DFT results

At the r2SCAN+rVV10 level, OsSi4P4 (P1) shows a formation energy of -0.38 eV/atom.

According to r2SCAN+rVV10, magnesium mercury telluride (Mg2HgTe3) (Cc) has a formation energy of -0.73 eV/atom.

At the r²SCAN level, Mn2Pd9Tl intermetallic (P4/mmm) shows a formation energy of -0.31 eV/atom.

According to r²SCAN, Ag7Al3 intermetallic (Pmmn) has a formation energy of -0.04 eV/atom.

According to r²SCAN, Tb5Ge3C (C2/m) (without spin polarization) has a formation energy of -0.87 eV/atom.

At the r2SCAN+rVV10 level, KNa3WO5 (C2/m) shows a formation energy of -2.19 eV/atom.

According to r²SCAN, AgHgO2 (C2/m) has a formation energy of -0.26 eV/atom.

According to r²SCAN, lithium gadolinium zinc germanide (LiGdZn2Ge2) (P63/mmc) has a formation energy of -0.50 eV/atom.

According to r²SCAN, La16SnSi23O72 (Cm) has a formation energy of -3.30 eV/atom.

At the r²SCAN level, HfTaTc2 intermetallic (Fm-3m) shows a formation energy of -0.56 eV/atom.

According to r2SCAN+D4, V2O2(OH)3 (Cm) has a formation energy of -1.98 eV/atom.

At the r2SCAN+rVV10 level, lead indium iodide (Pb2InI5) (I4/mcm) shows a formation energy of -0.66 eV/atom.

According to r2SCAN+rVV10, Ba8Y3BiSb4O24 (Pm-3m) has a formation energy of -2.85 eV/atom.

At the GGA-PBEsol level, nickel selenide (Ni3Se8) (R-3) shows a formation energy of -0.24 eV/atom.

Experimentally, Ca2V2O7 (P-1) has a formation enthalpy of -3083 kJ/mol (298 K, Kubaschewski's thermochemical tables). At the r²SCAN level, calcium vanadium oxide (Ca2V2O7) (P21/c) shows a formation energy of -2.97 eV/atom.

According to HSE06+D3, SrCaPb intermetallic (Pnma) has a formation energy of -0.74 eV/atom.

According to r2SCAN+rVV10, KSbSe2 (P-1) has a formation energy of -0.81 eV/atom.

According to r²SCAN, YRhAg intermetallic (Cmcm) has a formation energy of -0.54 eV/atom.

According to HSEsol, barium magnesium cadmium telluride (BaMg3Cd12Te16) (I-43m) has a formation energy of -0.68 eV/atom.

At the GGA-PBEsol level, YSc4Zr (Amm2) shows a formation energy of 0.01 eV/atom.

At the r²SCAN level, gadolinium palladium silicide (GdPd2Si2) (I4/mmm) shows a formation energy of -0.95 eV/atom.

According to r2SCAN+U, HfV3O9 (P21/c) has a formation energy of -2.66 eV/atom.

At the r²SCAN level, NiOs intermetallic (P4/mmm) shows a formation energy of 0.24 eV/atom.

At the r²SCAN level, Ti8NH2 (P-3m1) shows a formation energy of -0.50 eV/atom.

At the r2SCAN+U level, Cu2NiTeO6 (I212121) shows a formation energy of -1.05 eV/atom.

At the HSE level, BeZn7In8P8S8 (P1) shows a formation energy of -0.58 eV/atom.

At the r²SCAN level, Dion–Jacobson phase CsSr2Nb3O10 shows a formation energy of -3.07 eV/atom.

At the r²SCAN level, lithium palladium oxide (Li2PdO2) (Immm) shows a formation energy of -1.50 eV/atom.

According to r²SCAN, Dy2Zr2N3 (C2/m) has a formation energy of -1.70 eV/atom.

According to r²SCAN, Ba8W16SiO51(TeO3)7 (Cm) has a formation energy of -2.33 eV/atom.

According to r²SCAN, magnesium iridium oxide (MgIr2O6) (P-31m) has a formation energy of -1.24 eV/atom.

According to r²SCAN, La12Ni23Rh36Be intermetallic (P-6m2) has a formation energy of -0.37 eV/atom.